DFT results

When Cs₂PbSnBr₆ (P4/mmm, no. 123) (-1.2% (110) biaxial strain) is calculated with DFT (PBE), the cell volume per atom is 42 A^3/atom.

When Sn2Si2CGe3 (R3m) is calculated with DFT (PBEsol), the cell volume per atom is 21 A^3/atom.

When platinum (Pt) is calculated with optB86b-vdW, the cell volume per atom is 15 A^3/atom. In experiments on it, the volume is 15.09 Å³/atom (diffraction).

When chalcopyrite copper indium selenide (I4̄2d, no. 122) (under 0.5 GPa pressure) is calculated with DFT (LDA), the cell volume per atom is 23 A^3/atom. Measurements on CuInSe2 (I-42d) at ambient pressure find a volume of 24.30 Å³/atom (293 K, diffraction).

We ran DFT (PBE) on Sc5InN6 (P2/m) (+1.6% biaxial strain in the (001) plane) and found that its cell volume per atom is 12 A^3/atom.

We ran DFT (LDA) on Pb2SSe (R3m) and found that its cell volume per atom is 33 A^3/atom.

We ran PBE+U on Li₃MgNi₄O₈ (R3̄m, no. 166) and found that its cell volume per atom is 9 A^3/atom.

We ran DFT (PBEsol) on HgZnSSe (P3m1, no. 156) (+0.8% (0001) biaxial strain) and found that its cell volume per atom is 24 A^3/atom.

When LaNiGa₂ (Cmmm, no. 65) is calculated with MACE-MPA-0 (machine-learned potential), the cell volume per atom is 20 A^3/atom.

When CdLaScO₄ (I4mm, no. 107) is calculated with DFT (PBEsol), the cell volume per atom is 14 A^3/atom.

We ran DFT (PBE) on In₂ScAlO₆ (P4/mmm, no. 123) and found that its cell volume per atom is 12 A^3/atom.

When B₃NPAs (Cm, no. 8) (under 5 GPa pressure) is calculated with MACE-MPA-0 (machine-learned potential), the cell volume per atom is 10 A^3/atom.